Simulation summary

Crystal & Symmetry & System & experimental value & Method & Remark & Result \\
\hline
Pd$_2$CuSn & Fm-3m & P = 4 GPa & - & r²SCAN+SOC & - & volume per atom 15 Å³ per atom \\
PdSnF$_6$ & R-3m & - & - & N12 & doubtful: the cell is unstable against strain in DFT & C$_{11}$ 29.04 GPa; C$_{12}$ 86.15 GPa; C$_{13}$ 50.76 GPa; C$_{33}$ 136.6 GPa; C$_{44}$ 17.73 GPa \\
Lu$_2$AsTe & P3m1 & - & - & PET-OMAD-S (machine-learned potential) & - & volume per atom 25 Å³ per atom \\
ordered In$_{0.5}$Ga$_{0.5}$P & R3m & 12% unlike-species pairs, R3m ordering & - & SCAN+rVV10 & doubtful: it includes the strain energy of another functional's geometry & E$_{rel}$ (reference: R3m ordering, 25% unlike pairs) -0.164 meV atom⁻¹ \\
MoCr$_4$In & F-43m & - & - & HSE06 hybrid DFT & - & calculated electronic band gap 0.0 eV \\
wurtzite lithium bromide & - & - & LiBr (NaCl structure, Fm-3m): band gap = 7.6 eV & r2SCAN meta-GGA & - & calculated electronic band gap 5.6 eV \\
Co$_2$Pt$_5$Ge$_3$Si$_5$ & R3m & - & - & GAM & - & electronic DOS in a window of about ±0.4 eV centered on the Fermi energy 0.598 states/eV per atom \\
Ga$_7$P$_4$Sb$_3$ & R3m & ε$_{biax}$ = +0.75% in the (11-20) plane & - & r2SCAN meta-GGA & - & volume per atom 24 Å³ per atom \\
Mn6Co7 & R-3m & - & - & SevenNet-l3i5 (machine-learned potential) & - & lowest optical phonon frequency at Γ (imaginary shown as negative) 40.76 cm⁻¹ \\
HfZrN2 & R-3m & - & - & r2SCAN meta-GGA & - & theoretical density 10.48 g/cm³; average nearest-neighbour interatomic distance 2.256 Å; cell parameter a 3.212 Å; unit cell dimension c 15.83 Å; closest interatomic contact involving zirconium 2.318 Å \\
tetragonal Cu$_3$AsS$_4$ & - & P = 3 GPa & Cu3AsS4 (Pmn21) at ambient pressure: volume = 18.46 Å³/atom (diffraction) & DFT (PBEsol) & - & volume per atom 17 Å³ per atom \\
In4Sn3 & R-3m & - & - & PET-OMat-S (machine-learned potential) & doubtful: it relaxed to a cell whose proportions differ from the given one's by over 8% & lowest optical phonon frequency at Γ (imaginary shown as negative) 47.37 cm⁻¹ \\
CaPb$_3$ & Pm-3m & -3% biaxial strain parallel to (001), zero out-of-plane strain & - & PET-OMat-S (machine-learned potential) & without LO-TO splitting & top zone-centre optical mode 160 cm⁻¹ \\
AlBNSb & P3m1 & P = 2 GPa & - & r²SCAN+rVV10 & - & volume change -2.498 % \\
FeCo$_7$ & Fm-3m & - & - & DFT (PBEsol) & - & calculated electronic band gap 0.0 eV \\
Mg$_3$Pb$_4$S$_7$ & R-3m & - & - & HSE06 hybrid DFT & - & formation enthalpy -0.9 eV per atom \\
FeZn$_3$O$_4$ & Amm2 & spin spiral with a rotation angle of 120° & - & DFT (PBEsol) & - & magnetic moment 0.0 μB per atom \\
HfS$_3$ (hafnium trisulphide) & Cmcm & - & HfS3 (monoclinic ZrSe3-type, P21/m): smallest direct gap = 2.3 eV (nanostructure, UV-vis-NIR absorption) & HSE06+D3 & - & calculated minimum vertical band gap 1.800 eV \\
CsNaMnCl4Br2 & I-4m2 & - & - & r2SCAN meta-GGA & - & volume per atom 29 Å³ per atom \\
Mg2RhAl3 & R-3m & - & - & PET-MAD-S 1.6 (machine-learned potential) & - & bulk elastic modulus 87 GPa \\
KCrF$_6$ & R-3 & spin spiral with a rotation angle of 120° & - & DFT-LDA & - & calculated electronic band gap 0.0 eV \\
Sr$_{10}$N$_4$SeS$_3$ & P1 & ε$_{biax}$ = -3% in the (010) plane & - & r2SCAN meta-GGA & - & hole effective mass m$_h$* harmonically averaged over directions 1.729 m₀; E$_{strain}$ 15.96 meV atom⁻¹; mean in-plane stress σ$_∥$ (positive = tensile) -3.446 GPa \\
HfPdFeGa & I-4m2 & [001], [110] shear strain component = +1.2% & - & HSE06 hybrid DFT & - & calculated electronic band gap 0.0 eV \\
Co$_2$NbGe$_2$ & P4/mbm & - & - & SevenNet-l3i5 (machine-learned potential) & - & formation enthalpy -0.2 eV per atom \\
Co$_3$Cu$_2$AgIn$_2$ & R3m & - & - & PET-OMat-S (machine-learned potential) & without LO-TO splitting & top zone-centre optical mode 218 cm⁻¹ \\
Au7Ni3 & C2/m & - & - & MACE-MPA-0 (machine-learned potential) & without LO-TO splitting & top zone-centre optical mode 163 cm⁻¹ \\
SbSeBr (antimony selenide bromide) & P6$_3$mc & - & - & PET-OMAD-S+D3(BJ) (machine-learned potential) & - & formation enthalpy -0.5 eV per atom \\
LaZn$_2$SbAs & P4/nmm & - & - & r2SCAN meta-GGA & - & theoretical density 6.808 g/cm³; average nearest-neighbour interatomic distance 2.726 Å; cell parameter a 4.921 Å; unit cell dimension c 9.393 Å; average first-shell bond length around the Zn site 2.668 Å \\
Pt$_2$CuAl$_4$ & I4/mmm & - & - & DFT-LDA & - & volume per atom 15 Å³ per atom \\
V$_2$Ni$_3$Pd$_3$ & Fmmm & - & - & r2SCAN meta-GGA & - & speed of sound (longitudinal, polycrystalline) 5.543 km s⁻¹; polycrystalline shear wave velocity 2.835 km s⁻¹; Θ$_D$ (elastic) 403.1 K \\
ordered Ge$_{0.375}$Sn$_{0.375}$Si$_{0.25}$ & Cm & ε$_{biax}$ = +1% in the (001) plane & - & r2SCAN meta-GGA & - & volume per atom 27 Å³ per atom \\
Ta3W2Mo3 & Imm2 & -0.5% biaxial strain in the (010) plane & - & r2SCAN meta-GGA & - & electronic DOS in a window of about ±0.2 eV centered on the Fermi energy 0.508 states/eV per atom; E$_{strain}$ 1.006 meV atom⁻¹; mean in-plane stress σ$_∥$ (positive = tensile) -1.917 GPa \\